DFT results

With MACE-MPA-0 (machine-learned potential), we obtain for ZrNbMoN3 in P2_1/m, No. 11 (remark: doubtful: it relaxed to a cell whose proportions differ from the given one's by over 8%; without LO-TO splitting) a highest phonon wavenumber at q = 0 (without LO–TO splitting) of 616 cm⁻¹.
As measured, BaSrTi2O6 (alloy, Pm-3m) has a smallest direct gap of 3.96 eV (film, optical transmittance). With HSE06, we obtain for BaSrTi2O6 in Pmm2, No. 25 (+0.8% axial strain in the [001] direction) a calculated direct gap E_g,dir of 3.662 eV.
Calculations on CuGaSSe in Cc (at 8 GPa) with PBEsol yield a lattice constant a of 7.465 Å, a b of 7.466 Å, a cell length c of 6.403 Å, a theoretical density of 5.561 g/cc, a mean distance to the closest neighbouring atom of 2.237 Å and a d_max from Ga to its first coordination shell of 2.360 Å.
In the lab, Cr (Im-3m) shows a volume of 11.99 Å³/atom (diffraction). Calculations on Cr in Im-3m, No. 229 with PBEsol yield a V/N of 11.1 Å^3/atom.